Calculated properties

At the HSE06 hybrid DFT level, ThCr2Si2-type BaZn<sub>2</sub>P<sub>2</sub> shows a calculated lowest direct bandgap of 1.00 eV. As measured, BiTaO4 (P-1) has a band gap of 2.77 eV (powder, UV-visible diffuse reflectance). At the HSE06 hybrid DFT level, bismuth orthotantalate [No. 15] shows a calculated lowest direct bandgap of 4.36 eV. At the HSE06 hybrid DFT level, Na3VO4 [Pmn21] shows a calculated lowest direct bandgap of 5.82 eV. According to HSE06 hybrid DFT, lead(II) zirconate [No. 38] has a calculated lowest direct bandgap of 3.99 eV. According to HSE06 hybrid DFT, SrCa<sub>2</sub>Bi<sub>2</sub> [No. 164] has a calculated lowest direct bandgap of 1.44 eV. At the HSE06 hybrid DFT level, sodium antimony hexafluoride [No. 149] shows a calculated lowest direct bandgap of 7.77 eV and a calculated fundamental gap including spin–orbit effects of 7.70 eV. In the lab, MgZn2O3 (alloy, P63mc) shows a band gap of 3.99 eV (film, optical transmission). At the HSE06 hybrid DFT level, MgZn<sub>2</sub>O<sub>3</sub> [No. 164] shows a calculated lowest direct bandgap of 3.74 eV, a crystal density of 5.86 g/cm3 and an energy relative to the most stable decomposition products of 87 meV per atom. According to HSE06 hybrid DFT, trichlorine nitride [No. 173] has a calculated lowest direct bandgap of 3.68 eV. At the HSE06 hybrid DFT level, GaBr<sub>3</sub>Cl<sub>6</sub> [No. 148] shows a calculated lowest direct bandgap of 2.94 eV. At the r²SCAN+rVV10 level, trithallium phosphate [No. 173] shows a calculated lowest direct bandgap of 3.07 eV. According to HSE06 hybrid DFT, aluminum chloride oxide [No. 59] has a calculated lowest direct bandgap of 7.61 eV. According to HSE06 hybrid DFT, ZrSn<sub>2</sub>SeS<sub>5</sub> [No. 156] has a calculated lowest direct bandgap of 2.03 eV.